Computed values

Compound & Space group & System & Method & Remark & Result & measured \\
\hline
LiInSe2 & Pna21 & (010) slab, t_film = 4.2 Å & r²SCAN & - & γ_surf 0.4 J/m² & - \\
NbMoSe4 & Pmma & ultrathin sheet, 2-layer & r²SCAN+D3(BJ)-ATM & - & density of states N(E) averaged over approximately EF ± 0.2 eV 0.553 states/eV per atom & - \\
SrEuMg4Sb4 & P2/m & - & GGA-PBE & - & maximum local spin moment 6.826 μB & - \\
ZrSi5N8 & I-4 & neutral Zr on the Si site (Zr_Si) (site 2 of 2), 28-atom cell, chemical potentials of the pure elements & SevenNet-l3i5 (machine-learned potential) & - & ΔEf -1.8 eV & - \\
BaSr3Cu2O6 & C2 & - & r²SCAN & doubtful: it includes the strain energy of another functional's geometry & heat of formation -2.3 eV per atom & - \\
4H-Ge & P63/mmc & - & GGA-PBEsol & - & average volume per atom 23 Å3/atom & Ge (Fd-3m): volume = 22.63 Å³/atom (298 K, diffraction) \\
NbWMo & Fmm2 & (010) surface, 6.8 Å film & GGA-PBE & doubtful: it includes the strain energy of another functional's geometry & γ_surf 2.9 J/m² & - \\
PdTaNbS6 & Cm & - & DFT-LDA & - & density of states N(E) averaged over approximately EF ± 0.2 eV 0.155 states/eV per atom & - \\
AlBN2 & Cm & - & GGA-PBEsol & - & heat of formation -1.1 eV per atom & - \\
ordered Hf0.5Zr0.5N & Pmmn & (100) slab, t_film = 7.9 Å & r²SCAN & - & work function Φ 4.0 eV & - \\
2H-GaAs & - & Al replacing Ga (Al_Ga), sublattice concentration 1/24 & MACE-MPA-0 (machine-learned potential) & - & substitutional energy -0.3 eV & - \\
ordered Si0.5Ge0.5 & Fmmm & - & MS2 & doubtful & average volume per atom 16 Å3/atom & - \\
TiSiC2 & P3m1 & (11-20) slab, t_film = 6.5 Å & GGA-PBE & doubtful: it includes the strain energy of another functional's geometry & γ_surf 1.9 J/m² & - \\
orthorhombic LaInO3 & Pnma & (100) surface, 11.9 Å film & GGA-PBEsol & - & calculated band gap Eg 2.3 eV & - \\
ZnSiN2 & R3m & (11-20) slab, t_film = 4.6 Å & SevenNet-l3i5 (machine-learned potential) & - & γ_surf 1.3 J/m² & - \\
CuNi2I6 & C2/m & - & r²SCAN+rVV10 & not the ground state & magnetic moment 0.5 μ_B/atom & - \\
Bi2Sb2Se3Te3 & Pm & sheet, 1 layer & HSE06@PBE & doubtful & valence band maximum below the vacuum level 5.3 eV & - \\
InGa2N3 & P3m1 & Ge replacing Ga (Ge_Ga) (site 4 of 4), x_Ge = 25% & rSCAN & doubtful & cell spin magnetic moment 0.106 μB; maximum local spin moment 0.025 μB & - \\
Cu3O4 & Fd-3m & - & GGA-PBEsol & - & density of states N(E) averaged over approximately EF ± 0.4 eV 0.869 states/eV per atom; spin polarisation near the Fermi level 18.28 %; maximum local spin moment 0.456 μB & - \\
TiTa3C4 & Pmmm & - & AM05 & - & density of states N(E) averaged over approximately EF ± 0.4 eV 0.309 states/eV per atom & - \\
ordered Al0.625In0.125Ga0.25Te0.375Se0.625 & Pm & - & MACE-MPA-0+D3(BJ) (machine-learned potential) & - & heat of formation -0.5 eV per atom & - \\
As4Se3S3 & - & sheet & HSE & doubtful: it includes the strain energy of another functional's geometry & mixing energy relative to isostructural As2S3 and As2Se3 sheets 2.367 meV atom⁻¹ & - \\
Zn2Cd2S3Se & Amm2 & - & GGA-PBE & - & heat of formation -0.7 eV per atom & - \\
chalcopyrite CdGeP2 & I-42d & (110) slab, t_film = 10.1 Å & revPBE & - & electron affinity (EA) 4.2 eV & CdGeP2 (chalcopyrite, I-42d): electron affinity = 3.98 eV \\